First-principles data

formula	space group	lab value	theory	mean atomic volume [Å³/atom]
Zn₃P₂S₈	P4̄n2, no. 118	volume 21.31 Å³/atom (diffraction)	r2SCAN meta-GGA	21.5